DFT results

ordered Ba0.75Sr0.25Cl2 [Pm-3m]; HSE06 hybrid DFT; calculated band gap Eg 6.34 eV
MoCu3 [Pmmn]; r2SCAN meta-GGA (remark: without LO-TO splitting); highest-frequency Γ mode without LO–TO splitting 263 1/cm
PdCuSc2 [Fm-3m], on the lattice of PdCuAl2; sX-LDA; calculated band gap Eg 0.00 eV
Sn2Ge2Se3Te [Pm], +3% uniaxial strain along [010]; rVV10; calculated min. direct gap 0.585 eV
Co3Si [P63/mmc]; HSE06 hybrid DFT; density of states N(E) averaged over approximately EF ± 0.2 eV 0.478 states/eV per atom
Sr3LaFe4C4 [I4mm]; HSE06 hybrid DFT; ΔEf 0.40 eV per atom
ScInZnSe3 [Cmcm], +2% biaxial strain in the (010) plane; r2SCAN+rVV10; calculated band gap Eg 1.35 eV
Zr3Co [Cmcm], +2.25% shear strain between [010] and [001]; vdW-DF-cx; density of states N(E) averaged over approximately EF ± 0.2 eV 1.233 states/eV per atom
K2ZnZrS4 [P2/m]; DFT (PBEsol); K0 49 GPa
Ba2CdO3 [P-3m1]; r2SCAN meta-GGA; average electron effective mass 0.39 m₀
Ta3WCo2 [Fmm2]; EAM (force field); lowest q = 0 optical phonon frequency ν_opt (minus sign if imaginary) 83.62 1/cm
wolframite-type NiWO4, -0.75% biaxial strain in the (010) plane; LDA+U (remark: not the ground state); maximum spin magnetic moment on a single atom 1.772 μ_B [experiment: NiWO4 (P2/c): ordered moment = 2.25 μB (for Ni, by neutron diffraction, on a single crystal)]
ordered In0.2Ga0.4Al0.4As [R3m]; r2SCAN meta-GGA; V/N 23.9 Å3/atom
Cd4Bi [P-3m1]; r2SCAN+SOC; density of states N(E) averaged over approximately EF ± 0.2 eV 0.361 states/eV per atom
RbCuS [I4/mmm], started as I4/mmm; r2SCAN meta-GGA; low-frequency dielectric constant 5.8
Mg2Nb2Ti [I4/mmm]; DFT (PBEsol); ΔEf 0.15 eV per atom